Simulation summary

compound  space group  method  result  observed
tetragonal CrTiN  P4/nmm  r²SCAN  mass per unit volume 6.132 g cm⁻³; average nearest-neighbor distance 2.014 Å; a-axis length 2.947 Å; cell length c 7.102 Å; average Cr-site bond length (first coordination sphere) 1.977 Å  -
trigonal Rh3P3I5F  P31m  r2SCAN+D3(BJ)  mass per unit volume 6.002 g cm⁻³; average nearest-neighbor distance 2.418 Å; a-axis length 6.306 Å; cell length c 8.477 Å; mean F-site bond distance (CN = 3) 2.326 Å  -
tetragonal AuNa2H5  I4mm  r²SCAN  mass per unit volume 4.147 g cm⁻³; average nearest-neighbor distance 1.885 Å; a-axis length 5.056 Å; cell length c 7.770 Å; mean Na-site bond distance (CN = 10) 2.623 Å  -
L10 CoPt  P4/mmm  r²SCAN  mass per unit volume 15.79 g cm⁻³; average nearest-neighbor distance 2.658 Å; a-axis length 2.675 Å; cell length c 3.734 Å; mean Co-site bond distance (CN = 12) 2.664 Å  a = 2.691, c = 3.684 Å (diffraction); CoPt (phase not stated): density = 15.7 g/cm³ (X-ray density)
MnPd2PtO6  Cmmm  r²SCAN  mass per unit volume 8.260 g cm⁻³; average nearest-neighbor distance 2.006 Å; a-axis length 7.130 Å; unit-cell edge length b 9.927 Å; cell length c 3.175 Å; mean separation ⟨d⟩ between platinum and its 4 closest neighbors 1.947 Å  -
monoclinic ordered Na0.5Li0.5CaSb0.25As0.25P0.5  Pm  HSE06  mass per unit volume 2.501 g cm⁻³; average nearest-neighbor distance 2.853 Å; a-axis length 6.833 Å; unit-cell edge length b 4.821 Å; cell length c 9.648 Å; cell angle beta (conventional cell) 90.22 deg  -
SrCaMgN6C6O6  R3  r²SCAN  mass per unit volume 3.096 g cm⁻³; average nearest-neighbor distance 1.471 Å; a-axis length 6.734 Å; cell length c 16.55 Å; mean separation ⟨d⟩ between calcium and its 9 closest neighbors 2.669 Å; mean separation ⟨d⟩ between strontium and its 9 closest neighbors 2.710 Å  -
tetragonal SnGaAlMgAs4  I-4  HSE06  mass per unit volume 4.449 g cm⁻³; average nearest-neighbor distance 2.510 Å; a-axis length 5.855 Å; cell length c 11.75 Å; mean separation ⟨d⟩ between gallium and its 4 closest neighbors 2.486 Å; mean separation ⟨d⟩ between aluminum and its 4 closest neighbors 2.480 Å  -
cubic WLaF6  Fm-3m  r²SCAN  mass per unit volume 4.327 g cm⁻³; average nearest-neighbor distance 2.069 Å; a-axis length 8.752 Å; mean La-site bond distance (CN = 6) 2.347 Å  -
tetragonal RhPdSc2  P4/mmm  r²SCAN  mass per unit volume 7.220 g cm⁻³; average nearest-neighbor distance 2.803 Å; a-axis length 3.189 Å; cell length c 6.765 Å; mean Rh-site bond distance (CN = 8) 2.786 Å  -
monoclinic ordered BeHg2Te0.5Se2.5  Cm  HSE06  mass per unit volume 7.312 g cm⁻³; average nearest-neighbor distance 2.393 Å; a-axis length 7.229 Å; unit-cell edge length b 12.36 Å; cell length c 6.827 Å; cell angle beta (conventional cell) 90.61 deg  -
Cd4MgSeTe4  I-4m2  HSE06  mass per unit volume 5.243 g cm⁻³; average nearest-neighbor distance 2.780 Å; a-axis length 4.573 Å; cell length c 32.20 Å; mean Mg-site bond distance (CN = 4) 2.794 Å  -